{"formula": "NiAuCo₂As₂", "sg": "No. 189", "xc": "DFT (PBE)", "energy of formation [eV per atom]": 0.15}
{"formula": "InVO4", "sg": "Cmmm", "xc": "LAK", "calculated band gap [eV]": 0.95}
{"formula": "NbTa₃Si₄", "sg": "No. 47", "xc": "PET-OMat-S (machine-learned potential)", "energy of formation [eV per atom]": -0.09}
{"formula": "GaIn₂PSb₂", "sg": "No. 119", "case": "+1% uniaxial strain along [001]", "xc": "PBE0", "calculated band gap [eV]": 0.96}
{"formula": "FePd", "sg": "No. 12", "xc": "DFT (PBEsol)", "volume [Å³ per atom]": 13.2}
{"formula": "Hf₂P₂S", "sg": "No. 164", "xc": "DFT (PBEsol)", "remark": "without LO-TO splitting", "top optical phonon [cm⁻¹]": 342}
{"formula": "Mg3CdZn2O6", "sg": "P3m1", "case": "+1% uniaxial strain along [11-20], other dimensions held", "xc": "SevenNet-l3i5 (machine-learned potential)", "energy relative to the unstrained cell [meV/atom]": 0.654, "uniaxial stress, positive in tension [GPa]": 1.616}
{"formula": "CsTlCl3", "sg": "Fm-3m", "case": "+1% uniaxial strain along [110]", "xc": "DFT (r2SCAN)", "calculated smallest direct gap [eV]": 1.812}
{"formula": "Ga6AlP3As4", "sg": "R3m", "case": "+1% biaxial strain in the (0001) plane", "xc": "RPBE", "hole mass (harmonic mean over directions) [m_e]": 0.193}
{"formula": "TiSnPb₂O₆", "sg": "No. 225", "xc": "r2SCAN0", "calculated smallest direct gap [eV]": 5.319}
{"formula": "Sn₃Ni₂O₈", "sg": "No. 5", "xc": "PBE+U", "net moment [μB per atom]": 0.00}
{"formula": "MoWSTe₃", "sg": "No. 156", "case": "+2% uniaxial strain along [11-20], other dimensions held", "xc": "HSEsol", "calculated smallest direct gap [eV]": 1.112}
{"formula": "TaP", "sg": "P63/mmc", "case": "at 7.5 GPa", "xc": "r2SCAN+rVV10", "volume [Å³ per atom]": 15.1}
{"formula": "potassium iodate", "sg": "No. 1", "xc": "PBE+D3", "volume [Å³ per atom]": 18.4, "experiment": "volume 17.78 Å³/atom (diffraction)"}
{"formula": "CuAu-ordered Ga₂PAs", "case": "+0.8% biaxial strain in the (001) plane", "xc": "DFT (PBE)", "lattice constant a [Å]": 4.008, "lattice constant c [Å]": 5.589, "density [g/cm³]": 4.538, "mean distance to the nearest neighbour [Å]": 2.429, "shortest distance from Ga to its first shell of neighbours [Å]": 2.414, "longest distance from Ga to its first shell of neighbours [Å]": 2.473}
{"formula": "α-cuprous aluminum tetrachloride", "case": "+1.5% shear strain between [001] and [110]", "xc": "DFT (r2SCAN)", "hole mass (harmonic mean over directions) [m_e]": 2.812}
{"formula": "CdCuNiTi", "sg": "No. 99", "xc": "PW91", "density of states within about 0.2 eV of the Fermi level [states/eV per atom]": 0.473, "mean Fermi velocity [10⁵ m/s]": 4.168}
{"formula": "2H-PbI2", "sg": "P-3m1", "case": "-2.4% biaxial strain in the (0001) plane", "xc": "HSE06@PBE", "calculated smallest direct gap [eV]": 2.817, "experiment": "unstrained PbI2 (hexagonal, P-3m1): band gap 2.3 eV (300 K, direct)"}
{"formula": "AgNaCs₂F₆", "sg": "No. 225", "xc": "DFT (PBEsol)", "density of states within about 0.2 eV of the Fermi level [states/eV per atom]": 0.930}
{"formula": "V₂HfCo₂", "sg": "No. 139", "xc": "DFT (PBEsol)", "density of states within about 0.2 eV of the Fermi level [states/eV per atom]": 0.813}
{"formula": "AlCuAg₂", "sg": "No. 119", "xc": "DFT (PBEsol)", "density of states within about 0.2 eV of the Fermi level [states/eV per atom]": 0.311, "mean Fermi velocity [10⁵ m/s]": 10.09, "Drude plasma energy (along c) [eV]": 7.361, "resistivity times mean free path, ρλ (mean over directions) [10⁻¹⁶ Ω m²]": 8.716, "resistivity times mean free path, ρλ (in the basal plane) [10⁻¹⁶ Ω m²]": 8.218, "resistivity times mean free path, ρλ (along c) [10⁻¹⁶ Ω m²]": 9.918}
{"formula": "niobium", "xc": "LAK", "density of states within about 0.2 eV of the Fermi level [states/eV per atom]": 1.494, "mean Fermi velocity [10⁵ m/s]": 5.577}
{"formula": "TaMoSe4", "sg": "P-3m1", "xc": "PBE+D3(BJ)", "volume [Å³ per atom]": 20.6}
{"formula": "carbon", "sg": "No. 227", "case": "-1% uniaxial strain along [001]", "xc": "vdW-DF-cx", "energy relative to the unstrained cell [meV/atom]": 1.791, "uniaxial stress, positive in tension [GPa]": -10.09}
{"formula": "Ga2In3N4As", "sg": "Imm2", "xc": "MACE-MPA-0 (machine-learned potential)", "volume [Å³ per atom]": 16.1}
{"formula": "Zr₂HfCN₂", "sg": "No. 156", "xc": "DFT (PBE)", "density of states within about 0.2 eV of the Fermi level [states/eV per atom]": 0.291}
{"formula": "niobium phosphide", "sg": "No. 187", "case": "-0.75% biaxial strain in the (0001) plane", "xc": "DFT (PBEsol)", "density of states within about 0.2 eV of the Fermi level [states/eV per atom]": 0.234, "mean Fermi velocity [10⁵ m/s]": 3.109, "energy relative to the unstrained cell [meV/atom]": 1.685, "mean in-plane stress, positive in tension [GPa]": -2.200}
{"formula": "CoFe₃", "sg": "No. 65", "case": "+0.8% uniaxial strain along [100]", "xc": "WC", "net moment [μB per atom]": 2.16, "experiment": "unstrained CoFe3 (phase not stated): saturation moment per atom 2.5 μB (approximate peak value of Fe-Co alloys near this composition)"}
{"formula": "Ge₄ScBi₃Te₁₀", "sg": "No. 6", "case": "+0.75% biaxial strain in the (001) plane", "xc": "DFT (r2SCAN)", "lattice constant a [Å]": 9.757, "lattice constant b [Å]": 6.072, "lattice constant c [Å]": 10.05, "density [g/cm³]": 6.251, "mean distance to the nearest neighbour [Å]": 2.842, "shortest distance from Bi to its first shell of neighbours [Å]": 2.916}
{"formula": "ScIn2GaO6", "sg": "R3", "xc": "SevenNet-l3i5 (machine-learned potential)", "volume [Å³ per atom]": 12.1}
{"formula": "Sb₂GaP₂As", "sg": "No. 44", "case": "on the lattice of In2GaP2As", "xc": "TPSS", "density of states within about 0.2 eV of the Fermi level [states/eV per atom]": 0.551}
{"formula": "Sn₂Au₂Li₂Sb₃As", "sg": "No. 42", "xc": "DFT (r2SCAN)", "calculated band gap [eV]": 0.00}